Simulation summary

When Ba2MnMoO6 (space group Fm-3m) (at 4.5 gigapascals) is calculated with GGA-PBE, the volume per atom is 13.1 Å^3/atom. In the lab, Ba2MnMoO6 (Fm-3m) at ambient pressure shows a volume of 13.62 Å³/atom (diffraction). When sellaite (MgF2) is calculated with PW91, the calculated band gap Eg is 6.60 eV. In the lab, MgF2 (P42/mnm) shows a band gap of 12.2 eV. We ran GGA-PBEsol on TaNbS5 (space group I4mm) and found that its density of states within about 0.2 eV of the Fermi energy is 0.438 states/eV per atom. When Ti2Si2N4SO (space group Cm) (-0.5% (001) biaxial strain) is calculated with GGA-PBE, the strain energy is 0.726 meV/atom and the mean biaxial stress (tension positive) is -1.526 GPa. When GeSi3C3Sn (space group P3m1) (at 4.5 GPa) is calculated with LDA (VWN), the density of states within about 0.2 eV of the Fermi energy is 0.232 states/eV per atom. When Sn4S3Se (space group Cmmm) (+0.75% (001) biaxial strain) is calculated with MACE-MPA-0 (machine-learned potential), the strain energy is 0.721 meV/atom and the mean biaxial stress (tension positive) is 0.595 GPa. When Pr3InO (space group Pm-3m) is calculated with GGA-PBEsol, the a-axis length is 4.831 Å, the density is 8.150 g cm⁻³ and the average nearest-neighbor distance is 2.616 Å. Experimentally, it has a = 4.96 Å (X-ray powder diffraction). We ran GGA-PBE on TiIr2Al (space group P4/mmm) (remark: without LO-TO splitting) and found that its top zone-centre optical mode is 315 cm⁻¹. When CoCuSi2 (space group Pmc21) (-1% (001) biaxial strain) is calculated with MACE-MPA-0 (machine-learned potential), the strain energy is 1.444 meV/atom and the mean biaxial stress (tension positive) is -1.921 GPa. When Ge2ScGaTe5 (space group P3m1) is calculated with rev-vdW-DF2, the density of states within about 0.2 eV of the Fermi energy is 0.411 states/eV per atom. We ran GFN1-xTB (tight binding) on B20 CoSi (space group P213) (-3% biaxial strain in the (001) plane) and found that its strain energy is 24.52 meV/atom and its mean biaxial stress (tension positive) is -11.96 GPa. When HfNb4C2N3 (space group R3m) is calculated with GGA-PBEsol, the density of states within about 0.2 eV of the Fermi energy is 0.328 states/eV per atom. We ran PET-OMAD-S (machine-learned potential) on Sn3Pb3C4Ge2 (space group P3m1) (remark: doubtful: it includes the strain energy of another functional's geometry) and found that its heat of formation is 0.98 eV per atom. When a sheet of Al4TeSe2S (in-plane uniaxial ε = +4%, ⊥ shortest lattice translation, other dimensions kept constant) is calculated with GGA-PBEsol, the softest optical mode frequency at q = 0 (negative if unstable) is 55.65 cm⁻¹. When 2H-TaS2 (space group P63/mmc) is calculated with PBE+D3(BJ), the a-axis length is 3.301 Å, the unit-cell edge length c is 12.04 Å, the density is 7.162 g cm⁻³, the average nearest-neighbor distance is 2.467 Å, the min. Ta–1NN distance is 2.467 Å and the longest Ta–X distance (X = first-shell neighbor) is 2.467 Å. Experimentally, it has a = 3.315, c = 12.1 Å (2H(a)) and a density of 6.93 g/cm³ (2s, x-ray). When Cd2ZnS3 (space group Imm2) is calculated with r²SCAN, the calculated band gap Eg is 1.81 eV.